Calculated properties

Crystal  Symmetry  Method  Result  expt.
orthorhombic EuMnO₃  -  PBEsol  lattice parameter along the a axis 5.353 angstrom; length of lattice vector b 7.562 angstrom; c 5.337 angstrom  a = 5.866, b = 7.448, c = 5.34 Å (diffraction, on the paper's own axes)
scheelite-type NaIO4  I41/a  RPBE  lattice parameter along the a axis 5.560 angstrom; c 13.127 angstrom  a = 5.32, c = 11.93 Å (scheelite type)
alpha-CsPbCl₃  -  AM05  lattice parameter along the a axis 5.679 angstrom  a = 5.605 Å (diffraction)
α-VIr  Cmmm  RPBE  lattice parameter along the a axis 5.846 angstrom; length of lattice vector b 6.791 angstrom; c 2.829 angstrom  a = 5.791, b = 6.756, c = 2.796 Å (diffraction, on the paper's own axes)
cubic SrCl₂  -  r2SCAN+D3  lattice parameter along the a axis 6.955 angstrom  a = 7 Å (cubic)
Hg₃AsS₄Br  P6₃mc  HSE06  lattice parameter along the a axis 7.486 angstrom; c 10.030 angstrom  a = 7.437, c = 9.347 Å (single crystal, 293 K, single-crystal X-ray diffraction)
tongbaite (Cr₃C₂)  -  PBE+D3  lattice parameter along the a axis 5.434 angstrom; length of lattice vector b 2.769 angstrom; c 11.373 angstrom  a = 5.53 Å (oP20, on the paper's own axes)
Tl2O  R-3m  r2SCANh  lattice parameter along the a axis 3.528 angstrom; c 39.317 angstrom  a = 3.516, c = 37.84 Å (anti-CdI2 polytype, rhombohedral)